DFT results

| Crystal | Space group | Case | Method | Remark | Result | measured |
|---|---|---|---|---|---|---|
| MgAg3 | Pmmm | - | SevenNet-0 (machine-learned potential) | - | lowest ω_opt(Γ) (< 0 if imaginary) 72.06 cm-1 | - |
| Al5AsSb4 | I-4, tetragonal | - | GW (G₀W₀@HSE06) | - | calculated E_g^dir 2.336 eV | - |
| In3GaSbAs3 | Amm2, orthorhombic | (100) plane strained biaxially by +1.2% | r2SCAN | - | average volume per atom 29.1 Å³ per atom | - |
| MgCd3Te4 | P3m1, trigonal | uniaxial [1-100] strain of +2% | MACE-MPA-0 (machine-learned potential) | without LO-TO splitting | top zone-centre optical mode 236 cm-1 | - |
| Hf3Al2B4 | R32, rhombohedral | - | PBEsol | - | average volume per atom 12.2 Å³ per atom | - |
| SrMg5As4 | P-3m1, trigonal | - | PET-OMat-S+D3(BJ) (machine-learned potential) | - | shear modulus (VRH average) 32.12 GPa; VRH-averaged elastic modulus E 80.64 GPa; elastic constant C11 99.77 GPa; elastic constant C12 43.94 GPa; elastic constant C13 29.51 GPa; elastic constant C33 91.48 GPa | - |
| CaZrNb2B8 | Immm | - | r²SCAN+SOC | - | ΔH_f -0.76 eV atom⁻¹ | - |
| L12 NbRu3 | - | uniaxial [001] strain of -1% | LDA | - | average volume per atom 14.0 Å³ per atom | - |
| TaNb2Co2Mo | Cmmm | - | HSE06 | - | near-Fermi-level density of states (DOS, window half-width ≈ 0.2 eV) 0.682 states/eV per atom | - |
| In2AlP2As | I-4m2, tetragonal | - | r2SCAN | - | average electron effective mass 0.11 mₑ | - |
| Nb2Ru | I4/mmm | - | PET-MAD-S 1.6 (machine-learned potential) | - | ΔH_f -0.22 eV atom⁻¹ | - |
| Ba2LaRuO6 | R-3, rhombohedral | (0001) plane strained biaxially by -1.5% | r2SCAN | not the ground state; without LO-TO splitting | top zone-centre optical mode 757 cm-1 | - |
| Ca3PbS4 | P4/mmm, tetragonal | under 4 GPa pressure | LDA | - | calculated band gap E_g 0.92 eV | - |
| Cs2AgRhH6 | P-3m1, trigonal | - | HISS | - | calculated band gap E_g 4.07 eV | - |
| ZrSeTe | C2/m, monoclinic | uniaxial [100] strain of -0.8% | vdW-DF-cx | - | near-Fermi-level density of states (DOS, window half-width ≈ 0.2 eV) 0.136 states/eV per atom | - |
| MgLa2VO6 | R-3, rhombohedral | - | r²SCAN+D3(BJ) | - | calculated band gap E_g 0.63 eV | - |
| Hf4AuGa | I422, tetragonal | - | PBEsol | - | elastic constant C33 168.1 GPa; elastic constant C44 49.54 GPa; ħω_p (directional average) 3.263 eV; ω_p (basal plane) 2.500 eV; intraband plasma energy for polarisation parallel to the c axis 4.410 eV; bulk resistivity × MFP, directional mean 12.15 10⁻¹⁶ Ω m² | - |
| CaInAsO | P6_3mc, hexagonal | - | PBEsol | - | ΔH_f -1.44 eV atom⁻¹ | - |
| TlInS | Cmcm | -2.4% biaxial strain in the (001) plane | PBEsol | - | lowest ω_opt(Γ) (< 0 if imaginary) 31.31 cm-1 | - |
| hexagonal diamond Si | - | (0001) plane strained biaxially by -1.5% | PBEsol | - | lowest ω_opt(Γ) (< 0 if imaginary) 92.92 cm-1; average lattice thermal conductivity at 300 K 99.78 W/mK; 300 K lattice thermal conductivity (LTC) transverse to the c axis 103.1 W/mK; κ_ph ∥ c at 300 K 93.19 W/mK; isotopically pure lattice thermal conductivity κ_pure at 300 K, averaged over x, y and z 105.2 W/mK | unstrained Si (Fd-3m): thermal conductivity = 157 W/(m K) (intrinsic, pure), thermal conductivity = 150 W/(m K) (bulk); unstrained Si (diamond, Fd-3m): thermal conductivity = 1.5 W/(cm K), or 150 W/(m K) |
| Li3Tl | Fm-3m, cubic | - | PBEsol | - | calculated band gap E_g 0.00 eV | - |
| B12SiC | R3m, rhombohedral | - | PBEsol | - | ΔH_f 0.01 eV atom⁻¹ | - |
| AlB2N3 | Cm, monoclinic | -3% uniaxial deformation along [100], cell otherwise fixed | r²SCAN+rVV10 | - | ⟨d_NN⟩ 1.532 Å; minimum distance from Al to its nearest neighbors 1.820 Å; longest center-to-vertex distance in the Al coordination polyhedron 1.884 Å | - |
| alpha-CuInSe2 | - | - | r2SCAN | - | bulk modulus B_0 62 GPa | bulk modulus = 53.6 GPa (chalcopyrite) |
| MgZn3Se2Te2 | P3m1, trigonal | (0001) plane strained biaxially by -1.2% | HSE06 | - | lattice strain Δd/d_0 of the (0001) planes 0.720 % | - |
| YPd7 | Fm-3m, cubic | - | LDA | - | average volume per atom 15.2 Å³ per atom | - |
| Sr2LuBiO6 | C2/m, monoclinic | - | PBEsol | without LO-TO splitting | top zone-centre optical mode 660 cm-1 | - |
| Ag2GaBTe3Se | P1, triclinic | - | optB88-vdW | - | calculated band gap E_g 0.69 eV | - |
| Mg6TeS5 | Pm, monoclinic | - | r2SCAN | - | static dielectric constant ε_0 6.7 | - |
| BaAu2Sn | R-3m, rhombohedral | - | r2SCAN | - | average volume per atom 27.9 Å³ per atom | - |
| Au3SnSb2 | Fmmm, orthorhombic | - | LDA | - | calculated band gap E_g 0.00 eV | - |
| Ba2BiNbO6 | C2/m, monoclinic | - | TPSSh | - | calculated E_g^dir 2.888 eV | Ba2BiNbO6 (double perovskite, R-3): smallest direct gap = 3.24 eV (film, UV-vis transmission and reflection) |